Simulation summary

## Sc3PdNi2 (P4/mmm, tetragonal)
MACE-MPA-0 (machine-learned potential) results
remark: without LO-TO splitting
highest-frequency Γ mode without LO–TO splitting: 216 cm^-1

## Pb2CdBeSe4 (P3m1)
PET-MAD-S 1.6 (machine-learned potential) results
cell volume per atom: 30 Å^3/atom

## TiSnTaS6 (P3m1, trigonal), [11-20] axis strained uniaxially by +1%
r2SCAN+D3(BJ) results
unit-cell parameter a: 3.484 angstrom
lattice constant c: 17.53 angstrom
ρ_calc: 4.838 g cm⁻³
average nearest-neighbor distance ⟨d_NN⟩: 2.479 angstrom
minimum distance from Ti to its nearest neighbors: 2.431 angstrom
distance from titanium to the furthest atom in its first coordination sphere: 2.445 angstrom

## WRu4 (I4/m, tetragonal)
DFT (PBEsol) results
lowest zone-center optical phonon frequency (negative if imaginary): 133.9 cm^-1

## V2PdAuS4 (P312, trigonal)
hybrid DFT (HSE06) results
remark: doubtful: it includes the strain energy of another functional's geometry
ΔE relative to the P-3m1 configuration: 6.460 meV atom⁻¹

## CaInBr3 (R3m, rhombohedral)
PET-OMAD-S (machine-learned potential) results
formation energy: -1.5 eV/atom

## Zn2SiO4-V (Imma), +1.5% biaxial strain in the (001) plane
DFT (PBEsol) results
strain energy per atom: 3.420 meV atom⁻¹
mean in-plane normal stress in the tension-positive convention: 3.698 GPa

## ReTe2 (P-6m2, hexagonal)
r2SCAN+rVV10 results
cell volume per atom: 26 Å^3/atom

## ScPtAuCu (Pmmm, orthorhombic), biaxial ε_∥ = +1.5%, (001) plane
DFT (r2SCAN) results
density of electronic states g(E) within roughly 0.2 eV on either side of the Fermi level: 0.605 states/eV per atom
average band velocity magnitude at E_F: 4.245 10⁵ m/s
strain energy per atom: 2.414 meV atom⁻¹
mean in-plane normal stress in the tension-positive convention: 2.066 GPa

## C5H14ClN3 (P2_1/c, monoclinic), under 4 GPa pressure
optB88-vdW results
cell volume per atom: 7 Å^3/atom
expt.: C5H14ClN3 (P21/c) at ambient pressure: volume = 8.91 Å³/atom (120 K, diffraction)

## PtCuPTe2 (Cmc21)
DFT (PBEsol) results
density of electronic states g(E) within roughly 0.2 eV on either side of the Fermi level: 0.235 states/eV per atom
shear modulus (VRH average): 30.91 GPa
isotropic Young's modulus in the Voigt–Reuss–Hill (VRH) scheme: 84.26 GPa
polycrystalline Poisson's ratio ν (Hill average): 0.363
polycrystalline longitudinal sound velocity: 4.097 km/s
aggregate shear-wave velocity V_S: 1.899 km/s

## Mo2As2P (Cm, monoclinic)
DFT (r2SCAN) results
density of electronic states g(E) within roughly 0.4 eV on either side of the Fermi level: 0.257 states/eV per atom
E_rel (reference: Imm2 ordering, 30% unlike pairs): -25.61 meV atom⁻¹

## SrSiCl6 (Fm-3m, cubic)
TASK results
remark: doubtful
orientationally averaged effective hole mass (harmonic average): 2.507 m_e

## AsS2 (P-3m1, trigonal)
DFT (LDA) results
remark: doubtful: it includes the strain energy of another functional's geometry
total-energy difference E − E_P21: 69.49 meV atom⁻¹

## C6H12N3OP (R3m, rhombohedral)
DFT (LDA) results
remark: doubtful: it includes the strain energy of another functional's geometry
formation energy: -0.3 eV/atom

## CsCrS2 (Immm, orthorhombic), (100)-layered antiferromagnetic order
DFT (PBEsol) results
density of electronic states g(E) within roughly 0.4 eV on either side of the Fermi level: 0.734 states/eV per atom
largest local spin magnetic moment μ_spin: 1.080 μB
energy relative to the FM-initialized state: -20.36 meV per Cr atom

## Mg2HfZrN4 (P2/m, monoclinic), biaxial ε_∥ = -1%, (001) plane
DFT (PBEsol) results
remark: doubtful
electron effective mass m*: 0.33 m_e

## Bi8Te3 (R-3m, rhombohedral)
BEEF-vdW results
cell volume per atom: 38 Å^3/atom

## MoFe4Au (F-43m), +2% biaxial strain in the (001) plane
TM results
remark: doubtful
density of electronic states g(E) within roughly 0.2 eV on either side of the Fermi level: 0.656 states/eV per atom
electron spin polarization in an energy window around E_F: 8.56 %
largest local spin magnetic moment μ_spin: 1.918 μB

## TiTlBr6 (R-3, rhombohedral)
DFT (r2SCAN) results
cell volume per atom: 31 Å^3/atom

## white tin (Sn), uniaxially strained by +2.4% along [001], zero transverse strain
DFT (PBEsol) results
remark: doubtful
strain energy per atom: 3.792 meV atom⁻¹

## Ni3PdPt4Pb4 (I4mm, tetragonal), biaxial ε_∥ = +3%, (100) plane
DFT (r2SCAN) results
relative change in the (100) interplanar spacing: -4.696 %

## W3Mo2Ru3 (Pm, monoclinic)
DFT (r2SCAN) results
cell volume per atom: 15 Å^3/atom

## Gd2Mn2O7 (C2/m, monoclinic), [100] axis strained uniaxially by -1.2%
DFT (PBEsol) results
unit-cell parameter a: 7.061 angstrom
length of lattice vector b: 9.102 angstrom
lattice constant c: 5.038 angstrom
ρ_calc: 5.616 g cm⁻³
average nearest-neighbor distance ⟨d_NN⟩: 1.855 angstrom
minimum distance from Gd to its nearest neighbors: 2.262 angstrom

## V2SiP2S2 (P-6m2)
PET-MAD-S 1.6 (machine-learned potential) results
formation energy: -0.4 eV/atom

## Sc2InO (R-3m, rhombohedral)
hybrid DFT (HSE06) results
second-order elastic constant C13: 57.15 GPa
second-order elastic constant C33: 213.4 GPa
second-order elastic constant C44: 73.51 GPa
polycrystalline Poisson's ratio ν (Hill average): 0.218
polycrystalline longitudinal sound velocity: 6.161 km/s
aggregate shear-wave velocity V_S: 3.699 km/s

## SnSi8C (R3m, rhombohedral), [11-20] axis strained uniaxially by -2.4%
HSEsol results
density of electronic states g(E) within roughly 0.2 eV on either side of the Fermi level: 0.098 states/eV per atom
strain energy per atom: 3.932 meV atom⁻¹
uniaxial normal stress (compression negative): -3.188 GPa

## HfZr2TiO8 (I4/mmm, tetragonal)
MACE-MPA-0 (machine-learned potential) results
cell volume per atom: 11 Å^3/atom

## HfTiS2Se2 (Cm, monoclinic)
r2SCAN+rVV10 results
remark: without LO-TO splitting
highest-frequency Γ mode without LO–TO splitting: 330 cm^-1

## Sr2Pd4ZnSi3 (P-4m2, tetragonal)
DFT (r2SCAN) results
formation energy: -0.7 eV/atom

## C4F6 (R-3m, rhombohedral), under 6 GPa pressure
DFT (LDA) results
remark: doubtful
electron effective mass m*: 2.53 m_e

## Ag2NiCuAl6 (Amm2), on the lattice of Ru2NiCuAl6
DFT (r2SCAN) results
remark: doubtful
density of electronic states g(E) within roughly 0.2 eV on either side of the Fermi level: 0.381 states/eV per atom